DFT results

- TiO2 in P6222: HSE06 computed direct band gap 5.21 eV, density 2.27 g/cm3, formation energy with respect to competing phases 74 meV/atom; vs lab value: TiO2 (anatase, I41/amd): smallest direct gap = 3.98 eV (experiment quoted from earlier work); TiO2 (rutile, P42/mnm): density = 4245 kg/m³, or 4.245 g/cm³ (calculated from lattice parameters)